First-principles data

## rhombohedral As$_{2}$Mo$_{2}$O in R-3m, uniaxial strain ε = -1.5% along [0001]
r2SCAN meta-GGA results
average volume per atom: 20 Å3/atom

## orthorhombic GeO$_{4}$Sn in Cmmm
GW (G₀W₀@PBE) results
calculated band gap: 2.0 eV

## monoclinic Co$_{5}$Pd$_{3}$ in C2/m, uniaxial strain ε = -4.5% along [010]
PET-OMat-S (machine-learned potential) results
E(ε) − E(0): 22.65 meV/atom
longitudinal stress in uniaxial tension (+) or compression (−): -13.67 GPa

## IPZr, isolated sheet, biaxial in-plane strain ε = +1%
DFT (PBEsol) results
lowest ω$_{opt}$(Γ) (< 0 if imaginary): 88.24 cm-1

## rhombohedral CuMg$_{4}$O$_{5}$ in R-3m
DFT (PBE) results
average volume per atom: 10 Å3/atom

## zinc-blende magnesia
GW (G₀W₀@LDA) results
calculated smallest direct gap: 6.131 eV
experiment: MgO (Fm-3m): band gap 7.7 eV (direct, optical)

## rhombohedral AlLa$_{2}$O$_{6}$Sc in R-3
HSE06 hybrid DFT results
calculated band gap: 6.2 eV

## In3Ga in Cmmm, -4.5% biaxial strain in the (100) plane
PET-OMat-S (machine-learned potential) results
E(ε) − E(0): 10.03 meV/atom
average in-plane stress (tensile positive): -0.904 GPa

## trigonal MgO$_{2}$Zn in P3m1, uniaxial strain ε = +1.5% along [0001]
revPBE results
calculated smallest direct gap: 1.853 eV
experiment: MgO2Zn (alloy, P63mc): band gap 4.5 eV (film)

## rhombohedral KN$_{2}$O$_{8}$Sb in R-3, (0001) plane strained biaxially by +3%, remaining dimensions unchanged
DFT (PBE) results
mean distance to the closest neighbouring atom: 1.566 Å
shortest N–neighbor distance in the first coordination shell: 1.241 Å
d$_{max}$ from N to its first coordination shell: 1.241 Å

## TiNbAlC in P-6m2, P-6m2 order with 0% unlike pairs
DFT (PBEsol) results
average volume per atom: 14 Å3/atom

## layered lithium cobaltate, ε$_{biax}$ = +3% in the (0001) plane
vdW-DF2 results
calculated smallest direct gap: 0.990 eV

## tetragonal O$_{8}$Ti$_{3}$V in P-4m2, uniaxial strain ε = +0.8% along [001]
DFT (PBE) results
remark: doubtful
electronic DOS in a window of about ±0.4 eV centered on the Fermi energy: 0.243 states/eV per atom
near-E$_{F}$ spin polarization: 88.44 %

## Co2SnSi in Imm2, -1% biaxial strain in the (100) plane
DFT (PBE) results
a-axis lattice constant: 5.127 Å
b: 7.890 Å
lattice parameter c: 8.716 Å
density: 7.479 g cm⁻³
mean distance to the closest neighbouring atom: 2.401 Å
shortest Sn–neighbor distance in the first coordination shell: 2.495 Å

## RbVF3 in Pm-3m
DFT (PBEsol) results
largest on-site spin moment: 2.159 μ_B

## ScMnBC in P4mm
DFT (PBEsol) results
density: 4.779 g cm⁻³
mean distance to the closest neighbouring atom: 1.842 Å
a-axis lattice constant: 3.339 Å
lattice parameter c: 7.651 Å
average distance from the Mn site to its 4 nearest neighbors: 2.101 Å